Computed values

ThGa$_{2}$ in P6/mmm; PBE; formation energy -0.63 eV per atom [experimental value: ThGa2 (I41/amd): formation enthalpy = -0.5711 eV/atom (298.15 K, high-temperature gallium solution calorimetry)]
Cs$_{2}$PtAs$_{2}$ in Cmcm; r2SCAN; density 5.89 g/cm³; energy above competing phases -25 meV/atom; cohesive energy 3.21 eV/atom